First-principles data

Task: estimate the DFT-r2SCAN result for a nanosheet of Zr2S2SeTe.
Answer: valence band maximum below the vacuum level 5.89 eV

Q: What does SevenNet-0 (machine-learned potential) give for trigonal CdPtSe2 (space group P-3m1)?
A: The elastic stiffness constant C11 is 44.20 GPa, the elastic stiffness constant C12 is 25.58 GPa, the elastic stiffness constant C13 is 13.85 GPa, the elastic stiffness constant C33 is 13.68 GPa, the elastic stiffness constant C44 is -2.85 GPa and the largest normal-mode wavenumber at the simulation cell's Brillouin-zone center is 179.6 1/cm.

Q: What does DFT-PBEsol give for rhombohedral GaAlAsSb (space group R3m) (+1.5% biaxial strain in the (0001) plane)?
A: The a-axis lattice constant is 4.234 Å, the lattice constant c is 20.33 Å, the density is 4.631 g/cm³, the average distance from each atom to its closest neighbor is 2.522 Å, the minimum distance from Al to its nearest neighbors is 2.546 Å and the longest Al–X distance (X = first-shell neighbor) is 2.670 Å.

Q: What does HSE06@PBE give for Ga2AlP3 (space group I-4m2)?
A: The calculated lowest direct band-gap energy E_dir is 2.506 eV.

Task: estimate the DFT-r2SCAN result for calcite CaCO3 (space group R-3c) (+1.6% biaxial strain in the (0001) plane, other dimensions held).
Answer: hole effective mass (harmonic mean over directions) 2.805 mₑ, strain energy 3.631 meV atom⁻¹ and average of the two in-plane principal stresses (tension taken as positive) 3.358 GPa

Task: estimate the SevenNet-l3i5+D3(BJ) (machine-learned potential) result for monoclinic ordered Ge0.25Si0.75O2 (space group C2) (-1.2% uniaxial strain along [010]).
Answer: strain energy 0.299 meV atom⁻¹ and applied uniaxial stress (σ > 0 for tension) -0.570 GPa

Task: estimate the rev-vdW-DF2 result for trigonal B2NAs (space group P-3m1).
Answer: density 4.726 g/cm³, average distance from each atom to its closest neighbor 1.991 Å, a-axis lattice constant 2.599 Å, lattice constant c 6.638 Å and ⟨d⟩ from the As site to its 6 NNs 2.599 Å

Task: estimate the DFT-PBEsol result for rhombohedral YAlO3 (space group R3m).
Answer: V/N 10.0 A^3/atom
In the lab, YAlO3 (P63/mmc) shows a volume of 12.34 Å³/atom (diffraction).